DFT results

1. tetragonal Ba2ScTaO6 (space group P4/mmm), neutral Sc-on-Ba antisite defect, 30-atom cell: DFT (PBE) calculated widest gap near the Fermi level 2.237 eV, calculated gap between filled and empty levels 0.000 eV; vs experiment: undoped Ba2ScTaO6 (Fm-3m): band gap 4.66 eV (powder, diffuse reflectance)
2. InGaS2 (space group R3m), sheet, 4 layers: PBEsol+D3 (remark: doubtful) ionization energy 6.29 eV
3. orthorhombic MoSeTe (space group Pnma): rVV10 hole mass (harmonic mean over directions) 1.287 m_e
4. orthorhombic GaAlN2(010) surface (space group Pmc2_1), 16.3 Å film: DFT (PBEsol) ionization energy 5.90 eV
5. tetragonal SnSiO4(100) surface (space group I-4), 7.9 Å film: DFT-LDA surface energy 0.56 J/m²
6. PdNb2Se3S3, 2D sheet: r2SCAN meta-GGA (remark: doubtful: it includes the strain energy of another functional's geometry) energy of mixing from PdNb2S6 and PdNb2Se6 as such sheets -1.691 meV/atom
7. orthorhombic WMo3Se8 (space group Pmm2): PBE+D3(BJ) formation energy -0.65 eV per atom
8. rhombohedral BiGaO3(11-20) surface (space group R3c), 8.3 Å film: r2SCAN+rVV10 electron affinity 4.04 eV
9. rhombohedral Ti5Nb2C3N4 (space group R3m): LAK (remark: doubtful: it includes the strain energy of another functional's geometry) formation energy -1.30 eV per atom
10. orthorhombic Cs2AgInBr3Cl3 (space group Fmm2), neutral Cl-site vacancy (4-fold site), 30-atom cell, from the pure elements: MACE-MPA-0 (machine-learned potential) formation energy 1.78 eV
11. sinoite (Si2N2O), (010)-oriented surface, 5.5 Å film: DFT (PBE) (remark: doubtful: it includes the strain energy of another functional's geometry) surface energy 1.99 J/m²
12. SnGeSe4 (space group C2/m), sheet, 2 layers: MACE-MPA-0+D3(BJ) (machine-learned potential) cleavage energy 0.40 J/m²
13. CuPt-ordered GaAlAs2(11-20) surface, 4.1 Å film: PBE+D3(BJ) ionization energy 5.42 eV
14. trigonal SnW2MoS8 (space group P3m1): DFT (PBE) density of states within about 0.4 eV of the Fermi level 0.087 states/eV per atom
15. rhombohedral Li5NCl2(11-20) surface (space group R-3m), 9.0 Å film: r2SCAN+D3(BJ) ionization energy 3.54 eV
16. rhombohedral TaNbC2 (space group R-3m), N dopant on a C site, 1 in 14: AM05 density of states within about 0.4 eV of the Fermi level 0.328 states/eV per atom
17. orthorhombic In6Al2As5PSb2 (space group Imm2): DFT (PBE) volume 29.1 Å³ per atom
18. rhombohedral Co2PdNi(11-20) surface (space group R-3m), 6.4 Å film: DFT (PBEsol) density of states within about 0.2 eV of the Fermi level 1.313 states/eV per atom, spin polarisation near the Fermi level -64.58 %, largest spin moment on one atom 1.894 μB
19. rocksalt HfC (space group Fm-3m): DFT (PBE) volume 12.6 Å³ per atom
20. Zn5S2Se2Te (space group Imm2): DFT (PBEsol) lowest optical phonon at the zone centre (negative if imaginary) 46.41 cm⁻¹
21. monoclinic SiGe2N4(010) surface (space group P2_1/m), 4.5 Å film: DFT (PBEsol) calculated band gap 0.58 eV
22. Cd4HgTe5 (space group I-4), (100) surface, 10.3 Å film: DFT (PBEsol) electron affinity 4.17 eV
23. monoclinic SbAs2P (space group Pm): DFT (PBEsol) density of states within about 0.4 eV of the Fermi level 0.212 states/eV per atom, energy of mixing from AsP and SbAs in the R3m structure 67.94 meV/atom
24. 3R-WS2 (space group R3m), 2D sheet, 3 layers: DFT-LDA (remark: doubtful) electron affinity 4.18 eV
25. orthorhombic Ti2WMoSi4 (space group Pmm2), Ge dopant on a Si site (next to 1 Mo, 6 Si, 4 Ti and 1 W), under +1.5% of biaxial strain in the (001) plane (on the ordered crystal's own axes), 12.5% Ge: DFT (PBEsol) lattice constant a 3.095 Å, lattice constant b 8.126 Å, lattice constant c 4.661 Å, mean distance from the doped site to its 12 nearest neighbours 2.778 Å, change in volume per atom 0.900 %
26. rhombohedral Ti2O3 (space group R-3c): DFT-LDA lattice constant a 4.999 Å, lattice constant c 13.78 Å, density 4.804 g/cm³, mean distance to the nearest neighbour 1.982 Å, shortest distance between two atoms 1.982 Å; vs experiment: a = 5.139, c = 13.659 Å (D5_1), density 4486 kg/m³ (corundum, calculated density)
27. hexagonal La2O3 (space group P-3m1), F dopant on an O site (6-fold site), under -1% of biaxial strain in the (0001) plane, 16.7% F: DFT (PBEsol) lattice constant a 3.866 Å, lattice constant c 6.208 Å, mean distance from the doped site to its 6 nearest neighbours 2.783 Å, change in volume per atom 1.254 %
28. monoclinic MnFe2Co (space group P2/m): MEAM (force field) bulk modulus 181 GPa
29. PdPt3 (space group Pm-3m), (111) surface, 4.6 Å film: DFT (PBEsol) (remark: doubtful: it includes the strain energy of another functional's geometry) surface energy 2.03 J/m²
30. R-Nb2O5(100) surface, 19.4 Å film: SevenNet-0 (machine-learned potential) surface energy 0.63 J/m²
31. TaMoS4 (space group P-6m2): r2SCAN+rVV10 shear modulus (Hill average) 33.81 GPa, Young's modulus (Hill average) 84.63 GPa, elastic constant C11 216.7 GPa, elastic constant C12 66.82 GPa, elastic constant C13 8.48 GPa, elastic constant C33 51.45 GPa
32. Ni2ZnGe (space group Fm-3m), neutral Ni-on-Zn antisite, 32-atom cell: r2SCAN meta-GGA density of states within about 0.4 eV of the Fermi level 0.494 states/eV per atom